{"compound": "CoCu2Ti", "space_group": "P4mm, No. 99", "method": "PBEsol", "formation energy per atom [eV per atom]": -0.1}
{"compound": "Mn2RuNbO6", "space_group": "R3", "method": "PBEsol", "remark": "not the ground state", "formation energy per atom [eV per atom]": -1.7}
{"compound": "MgLu2S4", "space_group": "Fd-3m, No. 227", "system": "initially I41/amd", "method": "PBEsol", "formation energy per atom [eV per atom]": -1.9}
{"compound": "CuSbSe2", "space_group": "P21/m, No. 11", "experimental value": "CuSbSe2 (Pnma): formation enthalpy -98.4 kJ/mol (at 298 K, by electromotive force measurements)", "method": "r2SCAN+rVV10", "remark": "doubtful: it includes the strain energy of another functional's geometry", "formation energy per atom [eV per atom]": -0.2}
{"compound": "LaLi2Al3", "space_group": "P6/mmm, No. 191", "method": "MACE-MPA-0 (machine-learned potential)", "formation energy per atom [eV per atom]": -0.3}
{"compound": "La2CuTiS6", "space_group": "Fm-3m", "method": "PBEsol", "formation energy per atom [eV per atom]": -1.3}
{"compound": "In3Ge", "space_group": "Fm-3m, No. 225", "method": "MS2", "remark": "doubtful: it includes the strain energy of another functional's geometry", "formation energy per atom [eV per atom]": 0.1}
{"compound": "ordered W0.25Mo0.75S0.75Te1.25", "space_group": "Pm, No. 6", "method": "rev-vdW-DF2", "formation energy per atom [eV per atom]": -0.5}